Computed values

Task: estimate the LDA result for Nb3Au in Pm-3n.
Answer: volume 17.0 Å3/atom
When it is measured, the volume is 17.56 Å³/atom (diffraction).

Task: estimate the HSE06+D3 result for calcite-type CoCO3 (remark: D3 may have made this false).
Answer: volume 9.2 Å3/atom
In experiments on it, the volume is 9.37 Å³/atom (diffraction).

Task: estimate the r²SCAN-L result for Te-I.
Answer: volume 36.9 Å3/atom
In the lab, Te (P3121) shows a volume of 34.00 Å³/atom (diffraction).

Task: estimate the r2SCAN result for CsCl-type ScCu.
Answer: volume 17.0 Å3/atom
When it is measured, the volume is 17.26 Å³/atom (diffraction).

Task: estimate the PBE result for C15 LaPt2.
Answer: volume 20.2 Å3/atom
As measured, it has a volume of 19.43 Å³/atom (diffraction).

Task: estimate the r²SCAN+D3 result for bertrandite (Be4Si2O7(OH)2).
Answer: volume 8.7 Å3/atom
As measured, Be4Si2O7(OH)2 (Cmc21) has a volume of 8.94 Å³/atom (diffraction).

Q: What does r²SCAN+D3 give for Ca2AlNbO6 in P21/c?
A: The volume is 10.9 Å3/atom.

Q: What does r²SCAN+rVV10 give for TbB4 in P4/mbm?
A: The volume is 10.1 Å3/atom.
In the lab, TbB4 (P4/mbm) shows a volume of 10.25 Å³/atom (diffraction).

Q: What does rev-vdW-DF2 give for LuFe2O4 in R-3m?
A: The volume is 12.1 Å3/atom.
When LuFe2O4 (R-3m) is measured, the volume is 12.34 Å³/atom (diffraction).

Q: What does vdW-DF-cx give for A15 Cr3Ga?
A: The volume is 11.7 Å3/atom.
When Cr3Ga (Pm-3n) is measured, the volume is 12.58 Å³/atom (diffraction).

Task: estimate the HSE06+D3 result for antifluorite K2Se.
Answer: volume 35.2 Å3/atom
Experimentally, K2Se (Fm-3m) has a volume of 37.69 Å³/atom (diffraction).

Q: What does PBEsol give for C40 NbSi2?
A: The volume is 14.4 Å3/atom.
Experiment gives it a volume of 14.60 Å³/atom (diffraction).

Q: What does r²SCAN, at 300 K with vibrations give for γ-Sn3N4?
A: The volume is 13.3 Å3/atom.

Q: What does OFR2 give for Heusler Ru2VSi?
A: The volume is 12.7 Å3/atom.

Q: What does revPBE give for hexagonal Sc3In?
A: The volume is 23.9 Å3/atom.
Measurements on it find a volume of 23.13 Å³/atom (diffraction).

Task: estimate the PET-OMat (a learned potential that was trained on PBE), at its own relaxed structure and not DFT's result for MoBr3 in Pmmn (remark: in space group P6_3/mcm).
Answer: volume 35.6 Å3/atom
In the lab, it shows a volume of 28.53 Å³/atom (diffraction).